When InGaPSb (space group Cm) is calculated with PBEsol, the density is 5.216 g/cm³, the mean distance to the nearest neighbour is 2.504 Å, the lattice constant a is 21.93 Å, the lattice constant b is 4.201 Å, the lattice constant c is 6.992 Å and the β of the conventional cell is 90.00 °.
When ScInGa<sub>2</sub>O<sub>6</sub> (space group R3) is calculated with PBE, the mean electron effective mass is 0.27 electron masses.
When ordered In<sub>0.5</sub>Ga<sub>0.5</sub>S (space group P6<sub>3</sub>mc) is calculated with SevenNet-0+D3(BJ) (machine-learned potential), the shear modulus (Hill average) is 14.21 GPa, the Young's modulus (Hill average) is 37.33 GPa, the elastic constant C11 is 82.79 GPa, the elastic constant C12 is 37.15 GPa, the elastic constant C13 is 10.24 GPa and the elastic constant C33 is 44.96 GPa.
We ran PET-OMat-S (machine-learned potential) on D03 Mn<sub>3</sub>Ga (remark: not the ground state) and found that its volume is 12.1 Å³ per atom.
We ran LDA on a neutral S-on-Se antisite defect in a sheet of WSSe (36-atom cell, chemical potentials of the pure elements) (remark: doubtful: it includes the strain energy of another functional's geometry) and found that its formation energy is -0.62 eV.
We ran SevenNet-l3i5 (machine-learned potential) on Ti<sub>2</sub>MnCo (space group P4/mmm) and found that its shear modulus (Hill average) is 53.08 GPa, its Young's modulus (Hill average) is 146.7 GPa, its elastic constant C11 is 276.9 GPa, its elastic constant C12 is 169.3 GPa, its elastic constant C13 is 168.9 GPa and its elastic constant C33 is 297.5 GPa.
We ran PBE0@PBE on the orthorhombic LiGaS<sub>2</sub> (010) surface (film 7.9 angstroms in thickness) and found that its calculated smallest direct gap is 4.789 eV. Experimentally, bulk LiGaS2 (orthorhombic Pna21) has a band gap of 4.15 eV (single crystal, optical absorption).
We ran HSE03 on a 2D form of Tl<sub>2</sub>HF and found that its calculated band gap is 1.90 eV.
When rock-salt LiCl is calculated with HSE06@PBE, the calculated widest gap near the Fermi level is 7.873 eV and the calculated gap between filled and empty levels is 7.873 eV. In the lab, it shows a band gap of 9.5 eV (rock-salt, approximate).
We ran RPBE on a neutral Ga-on-P antisite defect in GaP (space group R-3m) (28-atom supercell, Ga-rich conditions) (remark: doubtful: it includes the strain energy of another functional's geometry) and found that its formation energy is 1.36 eV.
When the (010) surface of Sc2In2AlN5 (space group Imm2) (6.9 Å film) is calculated with PBE, the surface energy is 0.83 J/m².
We ran PBEsol on a (101) slab of rutile (TiO<sub>2</sub>) (film 5.0 angstroms in thickness) and found that its electron affinity is 4.44 eV. As measured, TiO2 (rutile, P42/mnm) has an electron affinity of 3.9 eV (approximate).
When Ta<sub>3</sub>CoW<sub>2</sub>Mo<sub>3</sub> (space group R3) is calculated with PBE, the net magnetic moment is 0.17 μB per atom.
When I substituting for Se (site 5 of 7) in Al8Se7S (space group Pm) (1 in 14) is calculated with r2SCAN+D3(BJ), the net spin moment of the cell is 1 μB and the largest spin moment on one atom is 0.057 μB.
We ran PBE on YAuCu<sub>4</sub> (space group F-43m) and found that its density of states within about 0.4 eV of the Fermi level is 0.489 states/eV per atom.
We ran r²SCAN on a neutral S-site vacancy (next to 3 Cd and 1 Hg) in CdHgZnS<sub>3</sub> (space group P3m1) (+2% biaxial strain in the (0001) plane of the ordered structure, 24-atom supercell) and found that its calculated widest gap near the Fermi level is 1.402 eV and its calculated gap between filled and empty levels is 1.402 eV.
We ran optB88-vdW on Al<sub>3</sub>InSb<sub>2</sub>Bi<sub>2</sub> (space group Fmm2) (remark: doubtful: the cell and its end members may not have kept one structure) and found that its energy of mixing from In2SbBi and Al2SbBi in the P4mm structure is 24.97 meV/atom.
When a Ti substitutional on Mo in WMoS<sub>2</sub>Se<sub>2</sub> (space group P3m1) (substituted fraction x = 1/4) is calculated with PBE+D3(BJ), the lattice constant a is 3.235 Å, the lattice constant c is 12.29 Å, the mean distance from the doped site to its 6 nearest neighbours is 2.459 Å and the change in volume per atom is 0.230 %.
When the ordered Ge<sub>0.25</sub>Si<sub>0.75</sub> (110) surface (space group Cmcm) (d<sub>slab</sub> = 19.0 Å, hydrogen termination) is calculated with PBE, the ionization potential is 4.59 eV.
When a neutral Al-on-Co antisite in Co4Al3Fe (space group Im-3m) (32-atom cell, from the pure elements) is calculated with MACE-MPA-0 (machine-learned potential), the formation energy is 1.07 eV.
We ran PBEsol on NbW<sub>2</sub>Si<sub>6</sub> (space group C2/m) (remark: doubtful: it includes the strain energy of another functional's geometry) and found that its formation energy is -0.49 eV per atom.
We ran PBE0@PBE on the rock-salt NaCl (110) surface (space group Fm-3m) (film 10.1 angstroms in thickness) and found that its ionization potential is 7.67 eV. As measured, NaCl (Fm-3m) has an ionisation energy of 9 eV.
When the WGeSi (010) surface (space group Cm) (film 9.2 angstroms in thickness) is calculated with r²SCAN (remark: doubtful: it includes the strain energy of another functional's geometry), the surface energy is 2.10 J/m².
When the (001) surface of Co2GeSi (space group P21) (13.5 Å film) is calculated with PBEsol, the work function is 4.57 eV.